Computed values

Within BLYP, D022 NbPd3 in I4/mmm (remark: doubtful: it includes the strain energy of another functional's geometry) is found to have a formation energy of -0.35 eV per atom. Within DFT-HSE06, Pt5Pb in Cmmm is found to have a theoretical band-gap energy of 0.00 eV. Within DFT-PBEsol, Cr2CN in P-6m2 (1 + 1 superlattice) is found to have a formation energy of -0.44 eV per atom. MnFe2Ge in P4/mmm was studied in DFT-PBEsol, where its V/N equals 11.6 Å^3/atom. CuAl2Ru2 in P2/c (2 + 2 superlattice) was studied in DFT-PBEsol, where its formation energy equals -0.21 eV per atom. Within DFT-PBEsol, YPt2B2C in I4/mmm is found to have a V/N of 12.6 Å^3/atom. Within DFT-HSE06, MoAs2 in Cmc21 is found to have a density of states within about 0.4 eV of the Fermi energy of 0.153 states/eV per atom. Within MACE-MPA-0 (machine-learned potential), ordered InSe0.5S0.5 in P4/nmm (2 + 2 superlattice) is found to have a Hill shear modulus of 15.93 GPa, a Young's modulus E in the Hill approximation of 39.69 GPa, a νH of 0.245, a polycrystalline P-wave velocity of 2.865 km s⁻¹, an isotropic aggregate VS of 1.664 km s⁻¹ and a θD^el of 189.1 K. CoNiInSb in Pmn21 was studied in PET-OMat-S (machine-learned potential), where its bulk modulus B0 equals 112 GPa. Within MGGAC, ordered Ta0.5Nb0.5Zn2Tl in P4/mmm (1 + 1 superlattice) (remark: doubtful: the k-mesh, or the interpolation on it, may be too coarse) is found to have a R at 589 nm of 48.64 %, a n at 589 nm of 4.151 and an Im(ñ) at 589 nm of 2.408. wurtzite InAs in P63mc was studied in GFN1-xTB (tight binding), where its Hill shear modulus equals 14.67 GPa, its Young's modulus E in the Hill approximation equals 40.30 GPa, its C11 equals 73.52 GPa, its C12 equals 44.45 GPa, its C13 equals 37.86 GPa and its C33 equals 90.90 GPa. Experiment gives InAs (F-43m) a Young's modulus of 76 GPa (polycrystal). Experiment gives InAs (zincblende, F-43m) a shear modulus of 31.4 GPa (isotropic polycrystal average). Within PET-OMat-S (machine-learned potential), Sc2AsBi in R-3m is found to have a bulk modulus B0 of 69 GPa. Within DFT-HSE06, Pt3Mg2In in P4/mmm is found to have a formation energy of -0.84 eV per atom. Within r²SCAN+rVV10, Fe2Pt3Co in P4/mmm is found to have a magnetic moment of 1.59 μB/atom. Within DFT-r2SCAN, Ta3Nb3Pt2 in R-3 (2 + 2 superlattice) is found to have a V/N of 17.2 Å^3/atom. Within DFT-r2SCAN, ordered RuSi0.5Ge0.5 in R-3m (2 + 2 superlattice) is found to have a density of states within about 0.4 eV of the Fermi energy of 0.174 states/eV per atom. ordered BaSe0.25S0.25Te0.5 in Pmm2 was studied in DFT-r2SCAN, where its V/N equals 39.4 Å^3/atom. Within DFT-PBEsol, Co2PtNi3 in Amm2 is found to have a unit-cell parameter a of 4.067 Å, a unit-cell edge length b of 2.570 Å, a c-axis lattice parameter of 13.01 Å, a crystal density of 11.94 g/cm3, a mean nearest-neighbor separation of 2.448 Å and a mean interatomic distance between nickel and its 12 nearest neighbouring atoms of 2.517 Å. InS in Fm-3m was studied in HSE12s, where its density of states within about 0.4 eV of the Fermi energy equals 0.390 states/eV per atom. Zr2Ir3Ni3 in Pmmm was studied in DFT-r2SCAN, where its formation energy equals -0.62 eV per atom. Co2C in Pnnm was studied in DFT-PBEsol, where its V/N equals 8.8 Å^3/atom. When Co2C (Pnnm) is measured, the volume is 9.38 Å³/atom (diffraction). ordered MnPd2Si0.5Ge0.5 in Amm2 (1 + 1 superlattice) was studied in DFT-PBEsol, where its V/N equals 14.5 Å^3/atom. CoPt3Al2 in Cm was studied in OFR2 (remark: doubtful: it includes the strain energy of another functional's geometry), where its formation energy equals -0.59 eV per atom. Within PET-OMat-S (machine-learned potential), MgNd2CoCd in P4/mmm is found to have a C44 of 11.13 GPa, a maximum zone-centre vibrational frequency of the computational cell of 357.2 cm⁻¹, a νH of 0.340, a polycrystalline P-wave velocity of 3.335 km s⁻¹, an isotropic aggregate VS of 1.640 km s⁻¹ and a θD^el of 181.9 K.